Within rev-vdW-DF2, a sheet of CrCl3 (C2/m) (2 layers) is found to have a max. atomic spin moment ms of 2.843 μB.

Within PET-OMAD-S (machine-learned potential), the (100) surface plane of Pt₂GeSi (Pmma) (7.5 Å thick film) is found to have a specific surface energy of 0.7 J/m^2.

Within PBEsol, the (001) surface plane of PtPdTe₄ (P2₁/c) (13.3 Å thick film) is found to have an average nearest-neighbor distance of 2.684 angstrom, a film thickness measured between the outermost atomic centers of 11.65 angstrom and a shortest interatomic distance of 2.642 angstrom.

Within PBE, Mg₃SnSi₂N₆ (P31m) is found to have a transverse sound velocity vt of the polycrystalline aggregate of 4.451 km/s and a ΘD (elastic) of 644.3 K.

Within PBEsol, the neutral Cr(Au) defect in AuCrS₂ (R3̄m) (32 atoms/cell) is found to have a mean radial displacement of the defect's first coordination shell (positive outward) of -0.029 angstrom and a greatest distance moved by any host atom of 0.171 angstrom.

Within PBE, the (010) surface plane of KLiAu₂S₂ (Amm2) (5.9 Å thick film) (remark: doubtful: the cells may differ in a second way, such as a distortion that only some of them made, so their differences needn't come from the stated change) is found to have an EA of 2.7 eV.

Within PBE+D3(BJ), the Hf(W) defect in WMoO₄ (P6̄m2) (substitution level 1/4) is found to have a unit-cell parameter a of 2.866 angstrom, a c lattice constant of 9.894 angstrom, a mean dopant-site bond length (CN = 6) of 2.110 angstrom and a ΔV_atom/V_atom of 1.986 %.

Within PBE0@PBE, the (112̄0) surface plane of TlBiSeTe (R3m) (8.7 Å thick film) is found to have a calculated energy gap of 1.9 eV.

α-SnO (P4/nmm) was studied in PBE+D3, where its ΔHf equals -1.2 eV/atom. When it is measured, the formation enthalpy is -1.48 eV/atom (tetragonal).

The Sn(Al) defect in GaAlAs₂ (P4̄m2) (+2% (001) epitaxial strain, dopant fraction 1/8) was studied in PBE, where its unit-cell parameter a equals 4.144 angstrom, its c lattice constant equals 5.734 angstrom, its mean dopant-site bond length (CN = 4) equals 2.682 angstrom and its ΔV_atom/V_atom equals 1.508 %.

GeSc2Se2Te2 (Pmm2) was studied in MACE-MPA-0 (machine-learned potential), where its ΔHf equals -1.0 eV/atom.

Within RPBE, the (010) surface plane of GeSe₂O₆ (P2₁/c) (7.0 Å thick film) is found to have a calculated energy gap of 2.9 eV. Measurements on bulk GeSe2O6 (P21/c) find a band gap of 5.27 eV (powder, optical diffuse reflectance).